| crystal | symmetry | system | method | volume per atom [Å3/atom] | expt. |
|---|---|---|---|---|---|
| Ti₂ZrMoS₈ (titanium zirconium molybdenum sulfide) | C2/m | - | MACE-MPA-0 (machine-learned potential) | 20.2 | - |
| ZrGeSi2O8 | Pm | - | PET-OMAD-S (machine-learned potential) | 9.4 | - |
| SrSnO3 | Imma | +1.5% biaxial strain in the (001) plane | PBE+D3(BJ) | 14.1 | unstrained SrSnO3 (Pnma): volume 13.07 Å³/atom (diffraction) |
| W-Mo compound W₆Mo | R3̄ | - | PBE | 16.1 | - |